{"formula": "monoclinic ZrSi2C3", "sg": "No. 8", "xc": "r²SCAN", "atomic volume [Å³/atom]": 12}
{"formula": "monoclinic SnPbZnMgTe4", "sg": "No. 10", "xc": "PET-OMAD-S (machine-learned potential)", "atomic volume [Å³/atom]": 28}
{"formula": "MgZr3Ir2NiAlGa", "sg": "Pm", "xc": "r²SCAN", "atomic volume [Å³/atom]": 17}
{"formula": "Sc2HfZrIr2Co2", "sg": "P-4m2", "xc": "PET-OMat-S (machine-learned potential)", "atomic volume [Å³/atom]": 17}
{"formula": "orthorhombic Y2S2Se", "sg": "No. 71", "xc": "LDA", "atomic volume [Å³/atom]": 26}
{"formula": "monoclinic GaAlMg2S5", "sg": "No. 12", "xc": "MACE-MPA-0+D3(BJ) (machine-learned potential)", "atomic volume [Å³/atom]": 20}
{"formula": "trigonal Sn6CuAu2Ni3", "sg": "No. 162", "xc": "MACE-MPA-0 (machine-learned potential)", "atomic volume [Å³/atom]": 20}
{"formula": "tetragonal ZnAg2La3", "sg": "No. 123", "xc": "r²SCAN", "atomic volume [Å³/atom]": 27}
{"formula": "SrGaSi", "sg": "P-6m2", "xc": "PBEsol", "atomic volume [Å³/atom]": 23}
{"formula": "Ba3RuSb2O6", "sg": "P-3m1", "xc": "MACE-MPA-0 (machine-learned potential)", "atomic volume [Å³/atom]": 18}
{"formula": "Sb6Se4S2Te3", "sg": "P-1", "xc": "HSE06+D3", "atomic volume [Å³/atom]": 29}
{"formula": "monoclinic NbRb3SeSTe2", "sg": "No. 8", "xc": "HISS", "atomic volume [Å³/atom]": 40}
{"formula": "orthorhombic SnZrAg6Se8", "sg": "No. 38", "xc": "HSE06", "atomic volume [Å³/atom]": 28}
{"formula": "tetragonal Pd2SrP4", "sg": "No. 139", "xc": "optB88-vdW", "atomic volume [Å³/atom]": 20}
{"formula": "CaAg2ZnF8", "sg": "C2/m", "xc": "r²SCAN", "atomic volume [Å³/atom]": 14}
{"formula": "monoclinic Ba6Se5", "sg": "No. 12", "xc": "PBEsol", "atomic volume [Å³/atom]": 38}
{"formula": "triclinic ReCrSc2CSi2", "sg": "No. 1", "xc": "SevenNet-l3i5 (machine-learned potential)", "atomic volume [Å³/atom]": 15}
{"formula": "rhombohedral LuLiS2", "sg": "No. 166", "xc": "r²SCAN", "atomic volume [Å³/atom]": 19}
{"formula": "tetragonal AlCoMn2", "sg": "No. 99", "xc": "PBEsol", "remark": "doubtful", "atomic volume [Å³/atom]": 11}
{"formula": "tetragonal AgIrTi4", "sg": "No. 123", "xc": "PBEsol", "atomic volume [Å³/atom]": 16}
{"formula": "orthorhombic SnSi3", "sg": "No. 44", "xc": "PBEsol", "atomic volume [Å³/atom]": 23}
{"formula": "Cd2AlIn3O8", "sg": "R-3m", "xc": "HSE06", "atomic volume [Å³/atom]": 13}
{"formula": "ZnSiO3", "sg": "Pnc2", "experiment": "ZnSiO3 (C2/c): volume = 11.05 Å³/atom (diffraction)", "xc": "HSE06", "atomic volume [Å³/atom]": 9}
{"formula": "tetragonal NaBTiO4", "sg": "No. 82", "xc": "r2SCAN+D3(BJ)-ATM", "atomic volume [Å³/atom]": 12}
{"formula": "Y2CoNi3Si3Ge", "sg": "P-4m2", "xc": "PET-OMat-S (machine-learned potential)", "atomic volume [Å³/atom]": 15}
{"formula": "BaPd2P4", "sg": "I4/mmm", "xc": "rVV10", "atomic volume [Å³/atom]": 21}
{"formula": "Sc5Ag4In", "sg": "P4/mmm", "xc": "r²SCAN", "atomic volume [Å³/atom]": 20}
{"formula": "cubic TiSnSrBaO6", "sg": "No. 216", "xc": "PBEsol", "atomic volume [Å³/atom]": 13}
{"formula": "Mg4Zn2S4TeSe", "sg": "Cm", "xc": "vdW-DF2", "atomic volume [Å³/atom]": 26}
{"formula": "monoclinic Zn3Co2La4", "sg": "No. 10", "xc": "MACE-MPA-0 (machine-learned potential)", "atomic volume [Å³/atom]": 24}
{"formula": "tetragonal RuCs2F2I4", "sg": "No. 139", "xc": "PBEsol", "atomic volume [Å³/atom]": 38}
{"formula": "monoclinic Sn2SiSe4", "sg": "No. 8", "xc": "HSE06", "atomic volume [Å³/atom]": 31}